Simulation summary

According to DFT-PBEsol, Al2NP (space group Pmc21) has a bulk modulus of 128 GPa.

At the DFT-HSE06 level, TlCoF6 (space group R-3) shows a largest spin moment on one atom of 3.320 μB.

According to DFT-PBEsol, CaZn₃SeTe₃ (space group R3m) has a lowest optical phonon at the zone centre (negative if imaginary) of 18.07 cm⁻¹.

At the DFT-r2SCAN level, intermetallic NiCu₂Sn (space group Amm2) shows a theoretical band gap of 0.00 eV.

According to r2SCANh, TeO₂ (space group C2) has a theoretical band gap of 3.87 eV. As measured, TeO2 (amorphous) has an optical gap of 3.79 eV (bulk glass).

At the DFT (LDA) level, ordered Sn₀.₅Ge₀.₂₅Si₀.₂₅ (space group P3m1) (biaxially strained by -0.75% in the (11-20) plane) shows a density of states within about 0.2 eV of the Fermi level of 0.250 states/eV per atom and a mean Fermi velocity of 4.314 10⁵ m/s.

At the DFT-PBEsol level, Ga5PAs4 (space group I-4m2) (remark: without LO-TO splitting) shows a highest zone-center phonon of 349 cm⁻¹.

According to r2SCAN+D3(BJ)-ATM, Sr₂AuO₂Br (space group R-3m) has a volume of 22.9 Å³ per atom.

At the PBEsol+DMFT level, the potassium lanthanum titanium oxide KLaTi₂O₆ (space group C2/m) (+2% [010] uniaxial strain) shows a largest lasting moment of a d shell in the paramagnet of 0.030 μB and a largest instantaneous moment of a d shell of 1.201 μB.

According to DFT-PBEsol, the calcium gold copper silicide CaAuCuSi₂ (space group I-4m2) has a formation energy of -0.50 eV per atom.

According to DFT (LDA), K₂GeBr₄ (space group C2/m) has a volume of 29.1 Å³ per atom.

According to DFT (LDA), RbLiMg3O4 (space group Cm) (remark: doubtful: it includes the strain energy of another functional's geometry) has a formation energy of -2.57 eV per atom.

At the DFT-r2SCAN level, CaMg3Rh4N4 (space group I4/mmm) shows a density of states within about 0.4 eV of the Fermi level of 0.476 states/eV per atom, a highest zone-centre vibration of the computed cell of 781.6 cm⁻¹ and an energy of mixing from CaRhN and MgRhN in the P4/mmm structure of 48.20 meV/atom.

At the DFT-HSE06 level, In3AlAs3Bi (space group R3m) shows a density of states within about 0.2 eV of the Fermi level of 0.035 states/eV per atom.

At the DFT-r2SCAN level, the vanadium aluminum oxide VAlO₃ (space group R-3) shows a density of states within about 0.2 eV of the Fermi level of 0.221 states/eV per atom, a spin polarisation near the Fermi level of 100 % and a largest spin moment on one atom of 1.630 μB.

According to DFT (LDA), Si₂GeAl (space group Cm) has a volume of 16.5 Å³ per atom.

At the DFT-r2SCAN level, the cesium silver cadmium oxide CsAgCdO₂ (space group C2/m) (constrained to the CsNaCdO₂ lattice) shows a lowest optical phonon at the zone centre (negative if imaginary) of 24.29 cm⁻¹.

According to DFT-PBEsol, intermetallic ZrNi₂Cu (space group P4/mmm) has an elastic Debye temperature of 389.6 K.

According to DFT-HSE06, SnZrSi₂O₇ (space group C2) has a volume of 12.8 Å³ per atom.

According to DFT-r2SCAN, Na₂Ca₂PAs (space group P4mm) (remark: doubtful) has an electron effective mass of 0.26 electron masses.

At the DFT-r2SCAN level, Ge3Si2C (space group I-4m2) shows a theoretical band gap of 0.00 eV.

According to DFT-HSE06, the strontium calcium rhodium germanide SrCaRh₂Ge₂ (space group P4mm) (remark: doubtful: it includes the strain energy of another functional's geometry) has a formation energy of -0.83 eV per atom.

According to EAM (force field), intermetallic Cu₃PdNi₄ (space group R-3m) has an elastic constant C44 of 53.66 GPa, a highest zone-centre vibration of the computed cell of 299.0 cm⁻¹, an energy of mixing from PdNi and CuNi in the R-3m structure of 3.439 meV/atom, a Poisson's ratio (Hill average) of 0.302, a longitudinal speed of sound in a polycrystal of 4.842 km/s and a transverse speed of sound in a polycrystal of 2.579 km/s.

At the rVV10 level, TiSnS3Se (space group Cm) shows a formation energy of -0.84 eV per atom.

At the PET-OMAD-S (machine-learned potential) level, Ga7P3Bi2Sb2 (space group R3m) shows a lowest optical phonon at the zone centre (negative if imaginary) of 22.07 cm⁻¹.

According to HSE12s, HfMnAu4 (space group P4/mmm) (at 16 GPa) has a magnetic moment of 0.74 μB per atom.

At the DFT-r2SCAN level, intermetallic PtNiCu₂ (space group Pmm2) shows a density of states within about 0.4 eV of the Fermi level of 0.785 states/eV per atom, a spin polarisation near the Fermi level of -47.80 % and a largest spin moment on one atom of 0.676 μB.

According to r2SCAN+D4, the radium barium oxide Ra₃BaO₄ (space group Cmmm) has a lowest optical phonon at the zone centre (negative if imaginary) of 41.88 cm⁻¹, a mean electronic relative permittivity of 3.931 and a long-wavelength refractive index (mean over directions) of 1.983.

At the SG4 level, the lead tin sulfide Pb₃SnS₄ (space group R-3m) shows a volume of 25.0 Å³ per atom.

At the MACE-MPA-0 (machine-learned potential) level, PdFeOTe (space group P4/nmm) (at a pressure of 4.5 GPa) (remark: doubtful: this method may have relaxed the cell to another structure than the given one) shows a volume of 16.6 Å³ per atom.

At the DFT-r2SCAN level, KVBr₄Cl₂ (space group I-4m2) (remark: doubtful) shows an electron effective mass of 2.47 electron masses.

At the LDA+U level, EuBi₂O₄I (space group P4/mmm) shows a volume of 17.9 Å³ per atom. As measured, EuBi2O4I (P4/mmm) has a volume of 18.52 Å³/atom (diffraction).